Calculated properties

According to HSE12, ordered Hg0.75Zn0.25Te (Amm2) has a computed direct gap Eg,dir of 0.625 eV.
At the LMBJ level, BaMg2Sb2 (P-3m1) shows a computed direct gap Eg,dir of 2.016 eV.
At the LDA level, LiAlS2 (I-42d) shows a computed direct gap Eg,dir of 3.361 eV.
According to N12-SX, Y2AlInO6 (Cm) ((100) biaxial strain, ε = -3%) has a computed direct gap Eg,dir of 4.892 eV.
According to TASK, Ag2GaBSSe3 (P1) ((001) biaxial strain, ε = -1%) has a computed direct gap Eg,dir of 2.288 eV.
At the DD-r2SCANH level, chalcopyrite ZnGeAs2 (I-42d) shows a computed direct gap Eg,dir of 0.891 eV. Experiment gives ZnGeAs2 (I-42d) a band gap of 1.15 eV.
According to SCAN0, K2Mg2Si2O7 (P-31m) has a computed direct gap Eg,dir of 8.269 eV.
According to r2SCAN, Pb3ZnS3Se (P3m1) has a computed direct gap Eg,dir of 1.762 eV.
According to B3PW91, Al7P2Bi3Sb2 (R3m) has a computed direct gap Eg,dir of 0.572 eV.
At the HISS level, In2Ga3AlP6 (Pmm2) (on the lattice of In2Ga3AlAs6) shows a computed direct gap Eg,dir of 1.772 eV.
At the r2SCAN level, Cu2InGaS4 (I-42m) shows a computed direct gap Eg,dir of 0.589 eV.
According to DD-r2SCANH, Ba2SnPbO6 (C2/m) (+2% [100] uniaxial strain, lateral dimensions fixed) has a computed direct gap Eg,dir of 1.682 eV.
At the TASK level, Sr6S5Se (C2/m) (+2.25% biaxial strain in the (001) plane) shows a computed direct gap Eg,dir of 4.294 eV.
At the LDA level, fluorite CaF2 shows a computed direct gap Eg,dir of 7.248 eV. Measurements on it find a smallest direct gap of 12.1 eV (far-UV reflectance).
According to r2SCAN, tetragonal perovskite SrHfO3 (+1.5% biaxial (110) strain at constant perpendicular cell length) has a computed direct gap Eg,dir of 4.596 eV. As measured, SrHfO3 (Pnma) has a band gap of 6.1 eV (film, spectroscopic ellipsometry).
According to r2SCAN, Ba3NAs (P63/mmc) has a computed direct gap Eg,dir of 1.128 eV.